Simulation summary

Task: estimate the SevenNet-0 (machine-learned potential) result for LaY₄Au in P4/mmm.
Answer: elastic tensor component C44 5.83 GPa, polycrystalline Poisson's ratio ν (Hill average) 0.418, speed of sound (longitudinal, polycrystalline) 2.997 km/s, shear sound speed (polycrystalline) 1.127 km/s and elastic Debye temperature θD 121.9 K

Q: What does PET-OMAD-S (machine-learned potential) give for Ti₂MoPd in Fm3̄m?
A: The arithmetic mean of the Voigt and Reuss shear moduli is 71.35 GPa, the Hill Young's modulus EH is 188.2 GPa, the elastic tensor component C11 is 274.9 GPa, the elastic tensor component C12 is 122.2 GPa, the elastic tensor component C44 is 68.19 GPa and the polycrystalline Poisson's ratio ν (Hill average) is 0.319.

Task: estimate the PBEsol result for YSn₂N₃ in P3̄m1.
Answer: atomic volume 14 Å3/atom

Task: estimate the HSE06 result for Ba₃SnO in Pm3̄m (lattice fixed to that of Sr₃SnO) (remark: without LO-TO splitting).
Answer: ω_max(Γ) 244 cm⁻¹

Q: What does AM05 give for TiRh3 in Pm-3m?
A: The atomic volume is 14 Å3/atom.
Measurements on it find a volume of 13.96 Å³/atom (diffraction).

Q: What does PBEsol give for Cs₂LaBiSe₄ in P2/m?
A: The E_f is -1.3 eV per atom.

Task: estimate the r2SCAN result for Rb₄HgP₂ in R3̄m.
Answer: mass per unit volume 3.567 g/cc, average nearest-neighbour interatomic distance 3.001 Å, lattice parameter a 5.923 Å, c-axis length 27.78 Å and mean bond length between the Hg site and its 2 nearest neighbours 2.395 Å

Task: estimate the RPA@r²SCAN result for barium arsenide (Ba₃As₂) in P3̄m1 (remark: doubtful: it includes the strain energy of another functional's geometry).
Answer: E_f -1.3 eV per atom

Q: What does PBE0-1/3+SOC give for Na₃H₂F in Immm (remark: without LO-TO splitting)?
A: The ω_max(Γ) is 863 cm⁻¹.

Q: What does r²SCAN+D3(BJ)-ATM give for Na₅LiO₆ in R32?
A: The E_f is -1.2 eV per atom.

Task: estimate the r²SCAN+D3(BJ) result for boron monoselenide (BSe) in R3̄m (-2% (0001) biaxial strain).
Answer: atomic volume 16 Å3/atom

Task: estimate the MACE-MPA-0 (machine-learned potential) result for V₈Pd in I4/mmm.
Answer: atomic volume 13 Å3/atom